Cu2Sb-type MnAlGe (P4/nmm), As substituting for Ge, 1 in 8 by r²SCAN (remark: doubtful) → substitution energy -0.10 eV
monoclinic In2GaAl2As5 (C2, No. 5) by PBEsol (remark: doubtful) → static dielectric constant 15.5
hexagonal Ba2Mg6Sn3 (P-62m, No. 189), (10-10) facet, film 22.7 angstroms in thickness by HISS → density of states within about 0.2 eV of the Fermi level 0.273 states/eV per atom
In3GaN2As2 (Cm), (010) surface, 3.8 Å film by PBEsol → electron affinity 3.69 eV
hexagonal trivanadium tetrasulfide (P63/m, No. 176) by r²SCAN → lattice constant a 9.089 Å, lattice constant c 3.234 Å [experiment: a = 9.104, c = 3.297 Å (170 K, diffraction)]
hexagonal Ca3WN3 (P63/m, No. 176), C atom occupying a N lattice site (C_N), 1-in-12 replacement by r²SCAN → density of states within about 0.4 eV of the Fermi level 0.350 states/eV per atom
tetragonal LiAg3Cl4 (I-42m, No. 121), (100) facet, film 14.5 angstroms in thickness by HISS+SOC → calculated band gap 3.93 eV
CoTeI (Pmmn), sheet, 2 layers by r²SCAN+rVV10 → cleavage energy 0.32 J/m2
rhombohedral LaRuPd2Al4 (R-3m, No. 166), neutral Al self-interstitial (Al_i), supercell size: 32 atoms by r²SCAN+SOC → density of states within about 0.4 eV of the Fermi level 0.398 states/eV per atom
rhombohedral Pd2Ni5 (R-3m, No. 166) by MACE-MPA-0 (machine-learned potential) → formation energy 0.08 eV/atom
tetragonal Mg4ZnSn3 (P4/mmm, No. 123) by rev-vdW-DF2 (remark: doubtful: it includes the strain energy of another functional's geometry) → formation energy -0.04 eV/atom
orthorhombic ruthenium diboride, Si atom occupying a Ru lattice site (Si_Ru), dopant: Si, 25% by vdW-DF → density of states within about 0.4 eV of the Fermi level 0.337 states/eV per atom